DFT results

formula, space group, system, functional, result, experimental value
BaSrCa2Ge2, Pmn21, -, HSE06, lowest optical-branch frequency at the BZ center (negative for an imaginary mode) 58.40 cm^-1, -
wolframite-type magnesium tungsten oxide, -, applied [100]–[010] shear of +1.12%, r2SCAN, "lowest optical-branch frequency at the BZ center (negative for an imaginary mode) 97.93 cm^-1; orientationally averaged electronic relative permittivity ε_r,∞ 4.100; zero-frequency electronic refractive index (directional average) 2.025", "unstrained MgWO4 (P2/c): refractive index = 2.016 (at 1064 nm, middle principal value, prisms)"